First-principles data

| formula | space group | case | theory | remark | result | lab value |
|---|---|---|---|---|---|---|
| K2UO4 | #139 | neptunium dopant on a uranium site (NpU), 1 in 5 | DFT (PBEsol) | - | total spin moment ms of the cell 1 μB; largest local magnetic moment (spin contribution) 0.879 μB | - |
| La5Si2Te | #69 | neutral lanthanum vacancy (VLa) (site 2 of 3), 32-atom cell, from the pure elements | PBEsol+D3(BJ) | doubtful: it includes the strain energy of another functional's geometry | formation energy E_f 2.06 eV | - |
| GdAl2Si2(11-20) slab | #164 | 6.3 Å film | DFT (PBEsol) | - | net magnetization 1.42 μB/atom | - |
| CsCuSe | Cmcm | (100) surface, 8.2 Å film | HISS+SOC | - | ionisation energy 3.80 eV | - |
| Heusler NbCo2Al | Fm-3m | Cu substituting for Co, 25% Cu | hybrid DFT (HSE06) | - | density of electronic states g(E) within roughly 0.4 eV on either side of the Fermi level 0.327 states/eV per atom; DOS spin polarization near EF -7.45 %; total spin moment ms of the cell 4.066 μB; largest local magnetic moment (spin contribution) 1.724 μB | - |
| Mg6ZnInGa | #190 | - | DFT (r2SCAN) | - | volume 20.4 Å3/atom | - |
| KNaHg2Br6 | R-3 | neutral Br vacancy, 40-atom cell, from the pure elements | DFT (PBEsol) | - | formation energy E_f 2.20 eV | - |
| Au5In9Sn | #8 | palladium dopant on a gold site (PdAu) (site 1 of 5), 1 in 15 | OFR2 | - | density of electronic states g(E) within roughly 0.4 eV on either side of the Fermi level 0.343 states/eV per atom | - |
| SnGeTe3(010) slab | #46 | 18.9 Å film | DFT (PBEsol) | - | mean NN distance 2.853 Å; z_max − z_min of the slab's atomic positions 16.51 Å; shortest interatomic distance 2.748 Å | - |
| Ta4Nb4HfTiC10 | #10 | - | DFT (r2SCAN) | - | average nearest-neighbor distance around Ti (CN = 6) 2.224 Å; average nearest-neighbor distance around Hf (CN = 6) 2.264 Å | - |
| Sr4CaS5 | I4/mmm | neutral S vacancy (next to 4 Ca and 2 Sr), 30-atom cell | DFT (r2SCAN) | - | mean radial shift ⟨Δr⟩ of the defect's first neighbours (negative if inward) 0.002 Å; displacement d_max of the most displaced host atom 0.083 Å | - |
| TaW3S2Se6 | #6 | arsenic dopant on a selenium site (AsSe) (site 5 of 6), 1 in 12 | DFT-LDA | doubtful: it includes the strain energy of another functional's geometry | substitution energy 1.46 eV | - |
| CrRh2(10-10) slab | #194 | 9.2 Å film | GAM | doubtful: it includes the strain energy of another functional's geometry | γ_surf 2.17 J m⁻² | - |
| Mg2Zr2Zn | - | (001)-oriented film, about 10 Å thick (on the ordered crystal's own axes), with Hg for the outermost Mg | HISS+SOC | - | electron work function 4.01 eV | - |
| Ag2Cu2TeO6(010) slab | #12 | 4.4 Å film | DFT (PBEsol) | not the ground state | γ_surf 0.77 J m⁻² | - |
| Pd6NiCu | C2/m | neutral Pd vacancy (next to 3 Cu, 1 Ni and 8 Pd), 32-atom cell, from the pure elements | DFT (PBEsol) | - | formation energy E_f 1.44 eV | - |
| CaNb2Ru3 | #123 | - | AM05 | - | density of electronic states g(E) within roughly 0.4 eV on either side of the Fermi level 0.656 states/eV per atom | - |
| YNi4In | F-43m | Co substituting for Ni, 1 in 16 | DFT (PBEsol) | doubtful | total spin moment ms of the cell 0.596 μB | - |
| RuZn4(110) slab | #87 | 17.7 Å film | DFT (r2SCAN) | - | density of electronic states g(E) within roughly 0.2 eV on either side of the Fermi level 0.289 states/eV per atom | - |
| CoSn2 | #140 | titanium dopant on a tin site (TiSn), 1 in 16 | DFT (r2SCAN) | - | density of electronic states g(E) within roughly 0.4 eV on either side of the Fermi level 0.522 states/eV per atom | - |
| Cs3ClBr2 | #164 | - | DFT-LDA | - | calculated E_gap 4.00 eV | - |
| ordered Zn0.25Hg0.75Se | #8 | - | MACE-MPA-0 (machine-learned potential) | - | G_VRH 13.80 GPa; polycrystalline Young's modulus (Hill) 37.32 GPa; highest Gamma-point phonon wavenumber of the calculated cell 171.8 cm^-1; mixing energy relative to ZnSe and HgSe in the P63mc structure 19.07 meV atom⁻¹; Hill-averaged Poisson ratio 0.352; longitudinal sound velocity vl (polycrystalline) 2.935 km/s | - |
| ramsdellite-type TiO2 | - | magnesium dopant on a titanium site (MgTi), 1 in 8 | hybrid DFT (HSE06) | - | calculated largest gap near EF 2.529 eV; calculated occupied-unoccupied gap 2.529 eV; total spin moment ms of the cell 2 μB; largest local magnetic moment (spin contribution) 0.556 μB | undoped TiO2 (anatase, I41/amd): band gap = 3.3 eV (powder, UV-vis diffuse reflectance) |
| Fe2IrAl3(110) slab | #123 | 4.1 Å film | mBEEF | doubtful: it includes the strain energy of another functional's geometry | γ_surf 1.90 J m⁻² | - |